VPd3 (P63/mmc) by r²SCAN => mean Bader charge on vanadium atoms 1.28 e, mean Bader charge on palladium atoms -0.43 e
Pt2CoK2S4 (C2/m) by r²SCAN => heat of formation -0.82 eV per atom
Zn4Au3MgBa2 (P-4m2) by r²SCAN => mean atomic volume 23.0 A^3/atom
USrTl2Br8 (P-1) by r²SCAN+U => electron density-of-states effective mass 11 m₀, conduction band effective density of states Nc at room temperature 8.7e+20 cm⁻³, separation between the lowest conduction band and the next one of the same spin 0.09 eV, ΔE from CBM to opposite-spin CBM 0.96 eV, effective mass of a hole (m*h) 6.0 m₀, valence band DOS mass 7.1 m₀
MnWNb2 (P4/mmm) by r²SCAN => σ_abs/V for a small spherical nanoparticle in water at λ = 400–700 nm 11 μm²/μm³, σ_abs/V for a small spherical nanoparticle in water at λ = 700–1350 nm 3.3 μm²/μm³
Li4CuP6O18 (P1) by r²SCAN+U => mean Cu spin magnetic moment including the spin polarization it induces 1 μ_B
Bi7O5F11 (C2) by GW (G0W0@r²SCAN) => calculated bandgap energy 6.03 eV; vs measured: band gap = 4.05 eV (UV-vis diffuse reflectance)
PdY2Se (Cmcm) by r²SCAN => bare Drude plasma energy 3.04 eV, smallest principal Drude plasma energy ħω_p 1.79 eV, lowest plasmon energy 12.79 eV, solar absorptivity of the opaque material 51 %, daylight transmittance of a 10 nm film 45 %, energy width ΔE of the hyperbolic window 0.00 eV
La2CaTe3 (Immm) by r²SCAN+rVV10 => σ_abs/V for a small spherical nanoparticle in water at λ = 400–700 nm 11 μm²/μm³, σ_abs/V for a small spherical nanoparticle in water at λ = 700–1350 nm 23 μm²/μm³
Cu3Tl2Br8 (C2/m) by r²SCAN+U+rVV10 => heat of formation -0.52 eV per atom
Sn2Fe3S2 (R-3m) by r²SCAN => CIELAB lightness 76, CIELAB red-green coordinate a* -1, CIE b* 11, metric chroma C*ab 11
Zr4CuS8 (F-43m) by r²SCAN => ε1 at 633 nm 15, absorptive part ε2 of the complex permittivity for 633 nm light 6.9
Rh6YbAs4 (P-6m2) by r²SCAN => CIELAB lightness 76, CIELAB red-green coordinate a* -1, CIE b* 0.00, metric chroma C*ab 1
Cs2TlBi2 (C2/c) by r²SCAN+rVV10 => Tl 6s partial density of states at the Fermi level per eV per Tl atom 0.057, Tl 6p partial density of states at the Fermi level per eV per Tl atom 0.078, Bi 6s partial density of states at the Fermi level per eV per Bi atom 0.013, Bi 6p partial density of states at the Fermi level per eV per Bi atom 0.42
Co2HoB2 (I4/mmm) by r²SCAN => ε1 at 633 nm 2.6, absorptive part ε2 of the complex permittivity for 633 nm light 17
Sc7V9O24 (P1) by r²SCAN+U => net magnetization 0.45 Bohr magnetons per atom